crystal, space group, case, functional, result, experimental value
K4ZnP2, R-3m, +4.5% biaxial strain in the (0001) plane, PET-OMat-S (machine-learned potential), V/N 37.6 Å³/atom, unstrained K4ZnP2 (R-3m): volume 34.53 Å³/atom (diffraction)
MnFeCoNi, Pmm2, -, RPBE, magnetic moment 0.00 Bohr magnetons per atom, "MnFeCoNi (fcc, Fm-3m): saturation moment per atom 0.19 μB (as-cast, not at 0 K)"
Ti2NbN3, P-3m1, on the lattice of Zr2NbN3, PW91, DOS within ~0.2 eV of EF 0.568 states/eV per atom, -
AgNaF2, R-3m, -, DFT (PBEsol), V/N 13.3 Å³/atom, -